Computed values

Q: What does r²SCAN+D3(BJ) give for BiSb3Se3Te3 [R3m] (under 4.5 GPa pressure)?
A: The lattice parameter a is 4.088 Å, the lattice constant c is 57.02 Å, the calculated density is 7.206 g cm⁻³, the average nearest-neighbor distance is 2.912 Å, the d_min(Se–first shell) is 2.784 Å and the longest Se bond length in the first coordination shell is 3.023 Å.

Task: estimate the PBE result for TlGaSeTe [C2].
Answer: lattice parameter a 10.72 Å, length of lattice vector b 8.435 Å, lattice constant c 6.953 Å, calculated density 6.384 g cm⁻³, average nearest-neighbor distance 2.737 Å and lattice angle β of the conventional cell 127.3 °

Q: What does PBEsol give for HfZrSi2O8 [I-4m2] (under 20 GPa pressure)?
A: The lattice parameter a is 6.403 Å, the lattice constant c is 5.850 Å, the calculated density is 6.285 g cm⁻³, the average nearest-neighbor distance is 1.672 Å, the d_min(Hf–first shell) is 2.040 Å and the longest Hf bond length in the first coordination shell is 2.211 Å.

Q: What does PBEsol give for Sr2GeMnO6 [P-3m1] (at 3 GPa) (remark: not the ground state)?
A: The lattice parameter a is 5.376 Å, the lattice constant c is 4.791 Å, the calculated density is 5.521 g cm⁻³, the average nearest-neighbor distance is 2.051 Å, the d_min(Mn–first shell) is 1.890 Å and the longest Mn bond length in the first coordination shell is 1.890 Å.

Task: estimate the PBE+D3(BJ) result for MgSnO2 [P4mm].
Answer: lattice parameter a 3.865 Å, lattice constant c 4.572 Å, calculated density 4.255 g cm⁻³ and average nearest-neighbor distance 2.056 Å

Q: What does PBE give for TiSiO4 [Cmmm] (-1% uniaxial strain parallel to [001])?
A: The lattice parameter a is 6.323 Å, the length of lattice vector b is 6.372 Å, the lattice constant c is 2.777 Å, the calculated density is 4.153 g cm⁻³, the average nearest-neighbor distance is 1.837 Å and the d_min(Si–first shell) is 1.810 Å.

Task: estimate the PBE result for hcp Mg [P63/mmc] (under 1.5 GPa pressure).
Answer: lattice parameter a 3.160 Å, lattice constant c 5.106 Å, calculated density 1.828 g cm⁻³, average nearest-neighbor distance 3.138 Å, d_min(Mg–first shell) 3.138 Å and longest Mg bond length in the first coordination shell 3.160 Å
In the lab, Mg (P63/mmc) at ambient pressure shows a density of 1.738 g/cm³ (near STP). In the lab, Mg (hcp, P63/mmc) at ambient pressure shows a = 3.209, c = 5.211 Å (298 K).

Q: What does PBE+D3(BJ) give for WMoN2Br2 [P-6m2] (under 5 GPa pressure)?
A: The lattice parameter a is 3.001 Å, the lattice constant c is 10.68 Å, the calculated density is 9.326 g cm⁻³, the average nearest-neighbor distance is 2.341 Å, the d_min(N–first shell) is 2.072 Å and the longest N bond length in the first coordination shell is 2.273 Å.

Q: What does PBEsol give for SnSiO4 [Cmmm] (-1% (001) biaxial strain)?
A: The lattice parameter a is 6.213 Å, the length of lattice vector b is 6.373 Å, the lattice constant c is 2.977 Å, the calculated density is 5.940 g cm⁻³, the average nearest-neighbor distance is 1.831 Å and the d_min(O–first shell) is 1.743 Å.

Task: estimate the PBEsol result for KCuF3 [Pm-3m].
Answer: lattice parameter a 4.008 Å, calculated density 4.117 g cm⁻³ and average nearest-neighbor distance 2.170 Å

Task: estimate the rev-vdW-DF2 result for YGe2SbTe5 [P3m1] (+1.5% (0001) biaxial strain).
Answer: lattice parameter a 4.340 Å, lattice constant c 17.01 Å, calculated density 5.948 g cm⁻³, average nearest-neighbor distance 2.996 Å, d_min(Sb–first shell) 3.003 Å and longest Sb bond length in the first coordination shell 3.278 Å

Task: estimate the LDA result for Cs4WTeO6 [P3].
Answer: lattice parameter a 6.644 Å, lattice constant c 7.839 Å, calculated density 5.203 g cm⁻³, average nearest-neighbor distance 2.208 Å, d_min(O–first shell) 1.778 Å and longest O bond length in the first coordination shell 1.870 Å

Task: estimate the PBE result for RbCd4As3 [R-3m] (+2% (0001) biaxial strain).
Answer: lattice parameter a 4.653 Å, lattice constant c 37.08 Å, calculated density 5.446 g cm⁻³, average nearest-neighbor distance 2.836 Å, d_min(As–first shell) 2.671 Å and longest As bond length in the first coordination shell 3.197 Å
In the lab, unstrained RbCd4As3 (R-3m) shows a = 4.475, c = 36.946 Å (200 K, diffraction).

Task: estimate the PBE result for DyFe4Si2 [Pmn21].
Answer: lattice parameter a 3.750 Å, length of lattice vector b 7.165 Å and lattice constant c 7.046 Å

Task: estimate the PBEsol result for RbBe2BO3F2 [R32].
Answer: lattice parameter a 4.447 Å, lattice constant c 19.87 Å, calculated density 2.932 g cm⁻³, average nearest-neighbor distance 1.609 Å, d_min(Rb–first shell) 2.838 Å and longest Rb bond length in the first coordination shell 2.838 Å
In the lab, it shows a = 4.434, c = 19.758 Å (R32, single crystal, X-ray diffraction).

Q: What does PBE give for GaAlBN3 [P3m1]?
A: The lattice parameter a is 2.995 Å, the lattice constant c is 7.323 Å, the calculated density is 4.365 g cm⁻³ and the average nearest-neighbor distance is 1.739 Å.

Q: What does PBE+U give for Ag2FeMn3O8 [Pmc21]?
A: The lattice parameter a is 2.955 Å, the length of lattice vector b is 10.93 Å and the lattice constant c is 9.489 Å.

Task: estimate the r2SCAN result for KScHf2O6 [Amm2] (at 10 GPa).
Answer: lattice parameter a 8.027 Å, length of lattice vector b 5.564 Å, lattice constant c 5.756 Å, calculated density 6.937 g cm⁻³, average nearest-neighbor distance 2.063 Å and avg. NN distance at the Hf site (6 neighbors) 2.029 Å

Q: What does PBE give for TaNb4P5 [R-3m] (at 12 GPa)?
A: The lattice parameter a is 3.500 Å, the lattice constant c is 43.30 Å, the calculated density is 7.670 g cm⁻³, the average nearest-neighbor distance is 2.479 Å and the avg. NN distance at the P site (6 neighbors) is 2.483 Å.

Q: What does PBEsol give for YSc4In2N7 [R3m] (-1% (11-20) biaxial strain)?
A: The lattice parameter a is 3.237 Å, the lattice constant c is 54.43 Å, the calculated density is 5.971 g cm⁻³, the average nearest-neighbor distance is 2.250 Å, the d_min(Y–first shell) is 2.323 Å and the longest Y bond length in the first coordination shell is 2.356 Å.

Q: What does PBE give for Pb2Sn2S2TeSe [Pmm2] (+3% (001) biaxial strain)?
A: The lattice parameter a is 4.411 Å, the length of lattice vector b is 6.339 Å, the lattice constant c is 17.80 Å, the calculated density is 6.157 g cm⁻³, the average nearest-neighbor distance is 2.933 Å and the d_min(Se–first shell) is 3.043 Å.

Q: What does PBEsol give for RuFeAl2 [P4/mmm]?
A: The lattice parameter a is 2.926 Å, the lattice constant c is 5.812 Å, the calculated density is 7.038 g cm⁻³ and the average nearest-neighbor distance is 2.515 Å.

Q: What does PBE+U give for CsVRe2O8 [P-3m1]?
A: The lattice parameter a is 5.870 Å and the lattice constant c is 8.282 Å.

Task: estimate the PBE+U result for BaCoGe2O6 [C2/c].
Answer: lattice parameter a 10.61 Å, length of lattice vector b 9.710 Å, lattice constant c 5.593 Å and lattice angle β of the conventional cell 106.4 °